Simulation summary

At the r2SCAN+rVV10 level, Be2Os2La in I4/mmm, tetragonal shows a calculated band gap of 0.00 eV.
At the DFT (r2SCAN) level, V2RhLiO6 in Pnnm, orthorhombic shows a calculated band gap of 0.00 eV.
According to DFT (r2SCAN), LaCoNiB2 in I-4m2 has a calculated band gap of 0.00 eV.
At the hybrid DFT (HSE06) level, AlKH4 in P3221, trigonal shows a calculated band gap of 6.49 eV.
At the HSEsol level, BiSeI in Pnma, orthorhombic shows a calculated band gap of 2.13 eV. Measurements on it find a band gap of 1.31 eV (single crystal, optical measurement).
According to hybrid DFT (HSE06), BHF2 in P3121, trigonal has a calculated band gap of 9.29 eV.
According to GW (G0W0 from r2SCAN), SrMg2FeH8 in P-3m1 (start: r²SCAN) has a calculated band gap of 3.25 eV.
At the hybrid DFT (HSE06) level, HfSe2O6 in P21/c, monoclinic shows a calculated band gap of 5.85 eV.